Ac3GeSe2 [Immm]; Eliashberg theory (on r2SCAN's linear response, with PBEsol's spin-orbit correction); r2SCAN electronic specific heat coefficient γ, including any spin-orbit correction 5.44 mJ/(mol K²); Tc (anisotropic Eliashberg, r2SCAN, any SOC correction included) 0.0 K; electron-phonon coupling constant λ 0.25; superconducting critical temperature Tc (isotropic Migdal–Eliashberg, r2SCAN, with any spin–orbit coupling correction) 0.0 K; r2SCAN λ⟨ω²⟩ with spin-orbit correction where applied 46 meV²; logarithmic moment ω_log of the Eliashberg spectral function at the r2SCAN level, after any spin-orbit correction 12.2 meV
CuPt-type InGaP2; HSE06 (remark: without LO-TO splitting); ω_max(Γ) 361 cm⁻¹; vs experiment: InGaP2 (alloy, F-43m): highest zone-centre phonon = 372 cm⁻¹ (infrared transmission)
alpha'-Sr2SiO4 [Pnma]; HSE06; calculated min. direct gap 6.24 eV; calculated band gap including spin-orbit coupling 6.24 eV
ZnHfN2 [P3m1], temperature: 300, grain: 2; HSE06; largest eigenvalue of the κl tensor at 300 K (HSE06 + BTE) 10.59 W/m·K; mean phonon thermal conductivity κph at 300 K for isotopically pure material (Boltzmann transport, HSE06) 10.24 W/m·K; 4ph share of the total scattering rate of heat-carrying phonons at 300 K (HSE06 phonon BTE) 8.2 %; HSE06 BTE mean free path Λ50 at 50% thermal conductivity accumulation at 300 K 40.4 nm; a-axis lattice thermal conductivity at 300 K (BTE, HSE06) 10.59 W/m·K; phononic thermal conductivity κph parallel to the crystallographic b axis at 300 K from the BTE at the HSE06 level 10.59 W/m·K
KNaTe [Pnma]; HSE06; calculated energy band gap 2.82 eV
Ti5Sn3O [P63/mcm]; r²SCAN; magnetic moment per atom 0.00 Bohr magnetons per atom
1T-PtS2; TASK; calculated offset of the lowest direct gap above the band gap from the TASK meta-GGA 0.46 eV
chalcopyrite MgGeAs2; HSE06; atomic volume 24.7 Å^3/atom